| formula | symmetry | theory | volume [Å³/atom] | measured |
|---|---|---|---|---|
| Mg3In4 | Cmmm | r²SCAN+rVV10 | 22.9 | - |
| Ti6Ru2C5 | R-3m | r2SCAN | 11.2 | - |
| BSe | P63/mmc | HSE06+D3 | 15.4 | - |
| SnBi | R3m | r²SCAN+rVV10 | 36.8 | - |
| Nb8O13(OH) | P2/m | r2SCAN | 12.3 | - |
| Ag4In4(TeO4)(SO4)7 | Cm | HSE06 | 14.9 | - |
| SnGeTeS | P63mc | r2SCAN | 28.5 | - |
| BeSiN2 | P212121 | r2SCAN | 8.7 | BeSiN2 (Pna21): volume 8.36 Å³/atom (diffraction) |
| (H3O)8NiSn3(Cl2)Cl22·32H2O | P1 | r²SCAN+rVV10 | 11.0 | - |
| GaAs | Pnma | vdW-DF3-opt2 | 27.3 | GaAs (F-43m): volume 22.59 Å³/atom (diffraction) |
| MnSc2Hf2N5 | C2/m | r2SCAN | 11.4 | - |
| monoclinic LaTaO4 | - | HSEsol | 13.3 | volume 13.63 Å³/atom (diffraction) |
| Sc2GaSi2 | P4/mbm | r2SCAN | 17.3 | - |
| ReAl6 | Cmcm | r2SCAN | 16.0 | - |
| HfCo2Si2 | I4/mmm | r2SCAN | 13.1 | - |
| TiCuAl2 | P4/mmm | r2SCAN | 14.4 | - |
| BiGaSe3 | Ama2 | r²SCAN+rVV10 | 29.0 | - |
| Pt8Zn | R-3 | r2SCAN | 15.1 | - |
| SbTe2 | C2/m | r²SCAN+rVV10 | 34.3 | - |
| Sr21Ti9O40 | P1 | r2SCAN | 14.0 | - |
| CdZn3O4 | Pmn21 | r2SCAN | 12.8 | - |
| Tl2GeO3 | P63/m | r2SCAN | 21.6 | - |
| La2OTe2 | Pnma | r2SCAN | 30.1 | - |
| TlNbO4 | P2/c | r2SCAN | 12.8 | - |
| Cs3K9B24O40Br4 | Cm | r2SCAN | 13.5 | - |
| MgCoPt2 | P4/mmm | r2SCAN | 14.4 | - |
| Sc3Ru2ZnN | Fd-3m | r2SCAN | 15.2 | - |
| K2V2O5 | Pbam | r2SCAN | 15.3 | - |
| In31MoSe40S8 | P1 | r²SCAN+rVV10 | 25.0 | - |
| ScTaAl2 | P4/mmm | r2SCAN | 17.7 | - |
| Zn2Ge3O8 | P4332 | HSE06 | 10.7 | volume 10.65 Å³/atom (diffraction) |
| BePtBr6 | C2221 | r2SCAN | 34.0 | - |